Simulation summary

Formula; Symmetry; Case; Method; Remark; Result; measured
trigonal Pt₂TaS₂Se₄; P3m1; -; optB88-vdW; -; electronic DOS in a window of about ±0.2 eV centered on the Fermi energy 0.276 states/eV per atom; -
Ni2Ga2Sn; P-3m1; -; DFT (PBEsol); -; electronic DOS in a window of about ±0.2 eV centered on the Fermi energy 0.264 states/eV per atom; -
orthorhombic distrontium cuprate (Sr₂CuO₃); Immm; under biaxial strain of +1% in the (010) plane; HSE06 hybrid DFT; -; "electronic DOS in a window of about ±0.2 eV centered on the Fermi energy 0.090 states/eV per atom; strain energy per atom 1.716 meV/atom; mean biaxial stress (tension positive) 1.858 GPa"; -
MgHfCu4; F-43m; -; SCAN; -; electronic DOS in a window of about ±0.2 eV centered on the Fermi energy 0.312 states/eV per atom; -
tetragonal PtPd₃; I4/mmm; keeping the Rh₃Pt lattice; WC; -; "electronic DOS in a window of about ±0.2 eV centered on the Fermi energy 1.922 states/eV per atom; average vF 2.843 10⁵ m/s"; -
trigonal Sb₂AlAs₃; P-3m1; -; MS1; -; electronic DOS in a window of about ±0.2 eV centered on the Fermi energy 0.373 states/eV per atom; -
tetragonal CuAg₂SbTe₄; I-42m; ε_[100] = +1%, uniaxial; r2SCAN meta-GGA; -; "electronic DOS in a window of about ±0.2 eV centered on the Fermi energy 0.356 states/eV per atom; strain energy per atom 0.241 meV/atom; uniaxial stress (tension positive) 0.242 GPa"; -
orthorhombic CuPdBa₂; Amm2; -; DFT-LDA; -; "electronic DOS in a window of about ±0.2 eV centered on the Fermi energy 0.665 states/eV per atom; average vF 4.195 10⁵ m/s"; -
cubic RuV₂Ti; F-43m; -; MS1; -; "electronic DOS in a window of about ±0.2 eV centered on the Fermi energy 1.158 states/eV per atom; average vF 3.745 10⁵ m/s"; -
trigonal Si₂GeSn; P3m1; under biaxial strain of -1% in the (10-10) plane; WC; doubtful: the average over energy may be far from the value at the Fermi level itself, and can even change the other way; electronic DOS in a window of about ±0.2 eV centered on the Fermi energy 0.141 states/eV per atom; -
trigonal HgHfTe₂; P3m1; -; WC; -; "electronic DOS in a window of about ±0.2 eV centered on the Fermi energy 0.189 states/eV per atom; average vF 4.198 10⁵ m/s"; -
RhCo7; Fm-3m; on the lattice of RhCu7; rSCAN; -; "electronic DOS in a window of about ±0.2 eV centered on the Fermi energy 0.752 states/eV per atom; spin polarization P close to the Fermi level -61.56 %; maximum site-projected spin moment 1.986 μB"; -
orthorhombic AlZnMg; Imma; -; HISS; -; electronic DOS in a window of about ±0.2 eV centered on the Fermi energy 0.308 states/eV per atom; -
gamma′-Ni3Al; Pm-3m; +1.6% biaxial strain in the (001) plane; r2SCAN+rVV10; -; "electronic DOS in a window of about ±0.2 eV centered on the Fermi energy 0.561 states/eV per atom; average vF 3.110 10⁵ m/s; spin polarization P close to the Fermi level -62.16 %; maximum site-projected spin moment 0.366 μB; strain energy per atom 3.912 meV/atom; mean biaxial stress (tension positive) 3.429 GPa"; unstrained Ni3Al (cubic Cu3Au type (L1_2), Pm-3m): ordered moment = 0.075 μB (for Ni, magnetisation)
trigonal Mo₃W₂Ta₄; P-3m1; -; rev-vdW-DF2; -; electronic DOS in a window of about ±0.2 eV centered on the Fermi energy 0.589 states/eV per atom; -
monoclinic AuAs; P2₁/m; keeping the AuSb lattice; WC; -; "electronic DOS in a window of about ±0.2 eV centered on the Fermi energy 0.443 states/eV per atom; average vF 6.851 10⁵ m/s"; -
Y2CuAl3; P3m1; -; HSE06 hybrid DFT; -; electronic DOS in a window of about ±0.2 eV centered on the Fermi energy 0.314 states/eV per atom; -
tetragonal Ni₂PtHf; P4/mmm; keeping the HfPtPd₂ lattice; BEEF-vdW; -; "electronic DOS in a window of about ±0.2 eV centered on the Fermi energy 0.493 states/eV per atom; average vF 2.047 10⁵ m/s; maximum site-projected spin moment 0.000 μB"; -
MgAuAgIn; F-43m; -; AM05; -; "electronic DOS in a window of about ±0.2 eV centered on the Fermi energy 0.228 states/eV per atom; average vF 13.25 10⁵ m/s"; -
PtCu3; P63/mmc; -; DFT-LDA; -; "electronic DOS in a window of about ±0.2 eV centered on the Fermi energy 0.361 states/eV per atom; ΔE relative to Pm-3m 22.82 meV/atom"; -
tetragonal Ti₄P₅; I4/m; -; DFT (PBEsol); -; "electronic DOS in a window of about ±0.2 eV centered on the Fermi energy 0.410 states/eV per atom; G_VRH 64.87 GPa; modulus of elasticity (Hill average) 162.6 GPa; C11 221.5 GPa; C12 57.24 GPa; C13 36.65 GPa"; -
rhombohedral Sn₄PdCo₂; R-3m; under biaxial strain of +1.5% in the (0001) plane; r2SCAN+SOC; -; "electronic DOS in a window of about ±0.2 eV centered on the Fermi energy 0.617 states/eV per atom; strain energy per atom 4.855 meV/atom; mean biaxial stress (tension positive) 2.727 GPa"; -
trigonal NbTaSi₃C₅; P3m1; -; DFT-LDA; doubtful: the average over energy may be far from the value at the Fermi level itself, and can even change the other way; electronic DOS in a window of about ±0.2 eV centered on the Fermi energy 0.354 states/eV per atom; -
tetragonal MoLaNAs; P4/nmm; keeping the LaRuNAs lattice; r2SCAN+SOC; -; electronic DOS in a window of about ±0.2 eV centered on the Fermi energy 0.569 states/eV per atom; -
hexagonal Zr₃O; P6₃22; -; HSE06 hybrid DFT; -; electronic DOS in a window of about ±0.2 eV centered on the Fermi energy 0.490 states/eV per atom; -
tetragonal PtNb₂; I4/mcm; -; TM; -; electronic DOS in a window of about ±0.2 eV centered on the Fermi energy 0.907 states/eV per atom; -
cubic Ag₂LaCa; Fm-3m; -; DFT-LDA; -; "electronic DOS in a window of about ±0.2 eV centered on the Fermi energy 0.716 states/eV per atom; average vF 4.443 10⁵ m/s"; -
trigonal Nb₄Zr₂C₃; P-3m1; -; vdW-DF3-opt1; -; electronic DOS in a window of about ±0.2 eV centered on the Fermi energy 0.819 states/eV per atom; -
tetragonal iron diantimonide (FeSb₂); I4/mcm; -; r2SCAN+rVV10; -; "electronic DOS in a window of about ±0.2 eV centered on the Fermi energy 0.453 states/eV per atom; spin polarization P close to the Fermi level -24.61 %; maximum site-projected spin moment 2.816 μB"; -
orthorhombic Zn₂YSi; Amm2; -; HSE06 hybrid DFT; -; electronic DOS in a window of about ±0.2 eV centered on the Fermi energy 0.260 states/eV per atom; -
rhombohedral Ti₂Y; R-3m; -; r2SCAN meta-GGA; -; "electronic DOS in a window of about ±0.2 eV centered on the Fermi energy 1.299 states/eV per atom; average vF 2.407 10⁵ m/s; Drude plasma energy ħω_p averaged over directions 3.118 eV; ωp (basal plane) 3.402 eV; (ρλ)_avg over directions 13.96 10⁻¹⁶ Ω m²; (ρλ)_ab 11.49 10⁻¹⁶ Ω m²"; -
tetragonal RhV; P4/mmm; -; r2SCAN+SOC; -; electronic DOS in a window of about ±0.2 eV centered on the Fermi energy 1.042 states/eV per atom; -